DFT results

Crystal	Space group	Case	Theory	Result	expt.
Cs2PbF6	P-3m1	-	SevenNet-0 (machine-learned potential)	V/N 21.6 Å^3/atom	-
CdHf3N4	Pm-3m	-	PBEsol	average DOS within approximately ±0.2 eV of the Fermi level 0.160 states/eV per atom; shear modulus (VRH average) 146.6 GPa; Young's modulus E in the Hill approximation 368.7 GPa; elastic stiffness c11 491.7 GPa; elastic stiffness c12 133.7 GPa; elastic stiffness c44 128.3 GPa	-
IrIn2	Fm-3m	-	LDA	elastic stiffness c44 37.50 GPa; isotropic Poisson ratio (VRH) 0.375; longitudinal wave speed cL in a polycrystal 3.974 km s⁻¹; polycrystalline transverse sound velocity 1.777 km s⁻¹; Debye temperature ΘD from the average sound velocity 218.4 K	-
ScNb5	Cmmm	-	OFR2	average DOS within approximately ±0.2 eV of the Fermi level 1.555 states/eV per atom	-
alpha-Sr2VO4	-	+2.4% biaxial strain in the (100) plane	r2SCAN	unit-cell parameter c 13.01 Å; crystal density 5.098 g/cm3; average nearest-neighbor distance 2.128 Å; shortest Sr–neighbor distance in the first coordination shell 2.577 Å; distance from Sr to its farthest first-shell neighbor 2.718 Å; out-of-plane strain normal to (100) -1.415 %	unstrained Sr2VO4 (tetragonal, I4/mmm): a = 3.834, c = 12.57 Å (polycrystal, powder X-ray diffraction)
Ti2MoAl5	Pmmm	-	MACE-MPA-0 (machine-learned potential)	softest optical mode frequency at q = 0 (negative if unstable) 148.6 1/cm	-
B27-TiB	-	-	r2SCAN	K0 215 GPa	-
CoP2O6	P-31m	on the lattice of CoAs2O6	HSE06	net magnetic moment μ 0.33 μB per atom	-
GaAl2P3	P3m1	-1.6% uniaxial strain along [0001]	TASK	calculated VBM–CBM gap 2.33 eV	-
Ag2HgBr2I2	P1	-	GFN1-xTB (tight binding)	polycrystalline transverse sound velocity 1.018 km s⁻¹; Debye temperature ΘD from the average sound velocity 103.0 K	-
CaMgRh2C2	Fmmm	on the lattice of CaMgRh2N2	AM05	average DOS within approximately ±0.4 eV of the Fermi level 0.423 states/eV per atom	-
Sn3Ge2S10	P-3m1	-	rVV10	crystal density 4.083 g/cm3; average nearest-neighbor distance 2.564 Å; length of lattice vector a 3.647 Å; average distance from the S site to the atoms in its nearest-neighbour shell 2.713 Å	-
Ag3BiSe4	C2/m	-	rev-vdW-DF2	calculated VBM–CBM gap 0.00 eV	-
B1 KF	-	-0.8% biaxial strain in the (111) plane	PBEsol	V/N 18.6 Å^3/atom	unstrained KF (Fm-3m): volume = 19.11 Å³/atom (diffraction)
Cu3BiS4	I-42m	-	r2SCAN+SOC	E_form -0.28 eV per atom	-
wulfenite (PbMoO4)	I41/a	at 3 GPa	AM05	calculated minimum direct energy gap 2.584 eV	-